Simulation summary

Formula & Space group & System & Theory & Remark & Result & observed \\
\hline
WAlO4 & Cmmm & - & r2SCAN+SOC & - & DOS within ~0.2 eV of E_F 0.168 states/eV per atom & - \\
Hf2Co3Ni4 & C2/m & - & SevenNet-l3i5 (machine-learned potential) & - & ΔH_f -0.4 eV/atom & - \\
AgAsI₆Li₂ & R-3, No. 148 & - & HSE06 & - & mean atomic volume 32 Å³ per atom & - \\
CaCu2Si2 & I4/mmm & - & GGA-PBEsol & - & mean atomic volume 16 Å³ per atom & volume 16.32 Å³/atom (diffraction) \\
Pt2NiSn & P4/mmm & - & PET-OMat-S (machine-learned potential) & - & mean atomic volume 16 Å³ per atom & - \\
intermetallic SrPd₂ZnAl & I-4m2, No. 119 & - & LDA & - & DOS within ~0.2 eV of E_F 0.419 states/eV per atom & - \\
S₄Sn₃Te₂ & P3m1, No. 156 & (0001) plane strained biaxially by +2% & rev-vdW-DF2 & - & DOS within ~0.2 eV of E_F 0.312 states/eV per atom; energy difference ΔE with respect to the unstrained lattice 6.161 meV per atom; average in-plane normal stress (+ tensile, − compressive) 1.804 GPa & - \\
post-perovskite GeMgO₃ & Cmcm, No. 63 & (001) plane strained biaxially by -0.5% & MN15 & - & calculated direct gap E_g,dir 7.239 eV & unstrained GeMgO3 (Pbca): optical gap 5.68 eV (polycrystal, 295 K, diffuse reflectance) \\
Sb2Ga2SSe5 & P-3m1 & - & rev-vdW-DF2 & - & DOS within ~0.2 eV of E_F 0.179 states/eV per atom & - \\
C4H7BrINSe2 & Cc & - & ωB97X & - & calculated direct gap E_g,dir 7.971 eV & - \\
intermetallic Ti₄Pt₅Al & P4/mmm, No. 123 & - & PET-OMat-S (machine-learned potential) & - & arithmetic mean of the Voigt and Reuss shear moduli 81.39 GPa; E_VRH 213.0 GPa; elastic stiffness coefficient c11 292.9 GPa; elastic stiffness coefficient c12 104.6 GPa; elastic stiffness coefficient c13 143.5 GPa; elastic stiffness coefficient c33 304.9 GPa & - \\
ordered Zr₀.₅Ti₁.₅Pt₂InSb & C2, No. 5 & same cell size and shape as ZrTi₃Ni₄In₂Sb₂ & GGA-PBEsol & doubtful & electron effective mass 0.57 m₀ & - \\
zinc-blende CoN & - & (110) plane strained biaxially by +1% & BLYP & - & calculated energy gap 0.0 eV & - \\
CsTlF₂ (cesium thallium fluoride) & Amm2, No. 38 & - & TASK & doubtful & hole effective mass m_h* harmonically averaged over directions 1.135 m₀ & - \\
Al₂As₄In₅N₃ & R3m, No. 160 & - & PET-OMAD-S (machine-learned potential) & without LO-TO splitting & highest phonon wavenumber at q = 0 (without LO–TO splitting) 530 1/cm & - \\
cubic BaFeO₃ & - & under uniaxial strain of +2.4% in the [001] direction, other dimensions fixed & LDA & - & magnetization M 0.7 Bohr magnetons per atom & unstrained BaFeO3 (cubic perovskite, Pm-3m): saturation moment per atom 0.7 μB (powder, in a saturating field, magnetisation) \\
Ag₂BaSe₃SnTe & P1, No. 1 & -3% biaxial (001) strain at constant perpendicular cell length & r²SCAN & - & optical absorption threshold at 10 per micron 2.061 eV; reflectance at 589 nm 30.30 %; index of refraction at 589 nm 3.366; extinction coefficient k at 589 nm 0.504; index of refraction at 193 nm 1.802; extinction coefficient k at 193 nm 1.974 & - \\
LaLuV₂O₈ (lanthanum lutetium vanadium oxide) & I-4m2, No. 119 & (100) plane strained biaxially by -1.6% & v2-sregTM & - & calculated direct gap E_g,dir 3.167 eV & - \\
BaMo₂O₁₁Se₂ & Cmc2₁, No. 36 & - & r²SCAN & - & electron effective mass 2.17 m₀ & - \\
MnN₂Se₂ & P-3m1, No. 164 & (0001) plane strained biaxially by +1.5% & PBEsol+SOC & - & magnetization M 0.6 Bohr magnetons per atom & - \\
intermetallic La₄RuNi₃ & Pmm2, No. 25 & - & GGA-PBEsol & - & calculated energy gap 0.0 eV & - \\
intermetallic TaTiCo₃Al₃ & Pmm2, No. 25 & - & AM05 & - & DOS within ~0.2 eV of E_F 0.770 states/eV per atom & - \\
Ge₂H₆O₂S & Cmcm, No. 63 & -0.75% uniaxial strain parallel to [010] & DD-r2SCANH & - & calculated energy gap 5.9 eV & - \\
Ge₃Se₁₂Sn₂Ti & P1, No. 1 & - & MACE-MPA-0 (machine-learned potential) & - & min. optical phonon freq. at Γ (imag. as negative) 22.28 1/cm & - \\